PET-OMAD-S (machine-learned potential) run on 27R-SiC finished: formation energy from the elements = -0.3 eV per atom [lab value: SiC (cubic, beta, F-43m): formation enthalpy = -65.3 kJ/mol (298.15 K)]
rSCAN run on CdGeN2 [P3m1, No. 156], (0001) biaxial strain, ε = +2% finished: calculated VBM–CBM gap = 0.0 eV
GLLB-SC run on zinc-blende GeC [F-43m, No. 216], (110) biaxial strain, ε = -2.25% finished: hole eff. mass (directional harmonic avg.) = 0.361 mₑ
GGA-PBE run on W2TeO9 [Cmmm, No. 65], -3.6% [100] uniaxial strain, lateral dimensions fixed (remark: doubtful) finished: electron band mass = 0.26 mₑ
GGA-PBEsol run on PbCl2, isolated sheet, under an in-plane biaxial strain of +1.5% finished: CBM depth below vacuum = 4.3 eV
r²SCAN run on MoW2Si6 [I4/mmm, No. 139] finished: calculated VBM–CBM gap = 0.0 eV
HSE06@PBE run on HfGe2SiO8 [Cmmm, No. 65], +3.6% [010] uniaxial strain, lateral dimensions fixed finished: calculated direct gap Eg,dir = 4.022 eV
vdW-DF-C09 run on Ca2SO [P4/mmm, No. 123] finished: hole eff. mass (directional harmonic avg.) = 0.664 mₑ, Hill shear modulus = 54.69 GPa, E_VRH = 131.6 GPa, second-order elastic constant C11 = 146.9 GPa, second-order elastic constant C12 = 49.49 GPa
HSE06+D3(BJ) run on ordered Cs0.5K0.5Br [P-3m1, No. 164], (0001) biaxial strain, ε = +1.5% finished: calculated VBM–CBM gap = 5.5 eV
PBE+D3 run on wurtzite ZnTe [P63mc] finished: volume per atom = 28 Å3/atom [lab value: volume = 27.59 Å³/atom (diffraction)]
SCAN run on cubic perovskite TiPbO3, Pmmm initial structure finished: volume per atom = 12 Å3/atom [lab value: TiPbO3 (P4mm): volume = 12.67 Å³/atom (158 K, diffraction)]
PET-OMat-S (machine-learned potential) run on Sn7C [P-43m], -4.5% biaxial strain in the (001) plane finished: E_strain = 18.28 meV/atom, avg. in-plane stress (+ = tension) = -2.105 GPa
r²SCAN run on Nb4KO5F [P4/mmm, No. 123] finished: volume per atom = 13 Å3/atom [lab value: volume = 13.15 Å³/atom (diffraction)]
LDA run on ZrHfSi2O8 [Amm2, No. 38] finished: electron band mass = 0.40 mₑ
PBE0 run on VCdO3 [Cmcm, No. 63] finished: calculated VBM–CBM gap = 3.8 eV
GGA-PBEsol run on AlAuTe2 [P3m1, No. 156], (0001) biaxial strain, ε = -3.6% finished: lattice strain perpendicular to the (0001) planes = 3.180 %
GGA-PBEsol run on VTaO5 [C2/m, No. 12] finished: volume per atom = 17 Å3/atom [lab value: VTaO5 (Pnma): volume = 16.19 Å³/atom (diffraction)]
PW91 run on Ti2ZrBa3O9 [Pmm2, No. 25], +1.12% [100]/[010] shear strain (remark: doubtful: the cell may not be fully relaxed) finished: calculated direct gap Eg,dir = 2.531 eV
B3LYP run on Se [P3_121, No. 152] (remark: doubtful: it includes the strain energy of another functional's geometry) finished: energy relative to the P3221 phase = 0.20 meV/atom
GGA-PBEsol run on PdNa2I6 [Fm-3m, No. 225] (remark: without LO-TO splitting) finished: highest Γ-point phonon frequency = 214 cm⁻¹
PET-OMAD-S (machine-learned potential) run on NbSiC2 [P3m1] (remark: without LO-TO splitting) finished: highest Γ-point phonon frequency = 818 cm⁻¹
optB88-vdW run on hexagonal BN, (0001) biaxial strain, ε = -1% (remark: doubtful) finished: hole eff. mass (directional harmonic avg.) = 1.110 mₑ
MACE-MPA-0 (machine-learned potential) run on Cd5MgS3Se3 [Pm, No. 6] finished: Hill shear modulus = 14.30 GPa, E_VRH = 38.81 GPa, isotropic Poisson ratio (VRH) = 0.357, longitudinal wave speed cL in a polycrystal = 3.743 km s⁻¹, shear sound speed (polycrystalline) = 1.764 km s⁻¹, Debye temperature derived from elastic moduli = 195.4 K
GGA-PBE run on WTaSi4 [C2/m, No. 12], +3% [100] uniaxial strain, lateral dimensions fixed finished: density of states within about 0.2 eV of the Fermi energy = 0.253 states/eV per atom, E_strain = 17.22 meV/atom, uniaxial tensile stress (negative in compression) = 12.42 GPa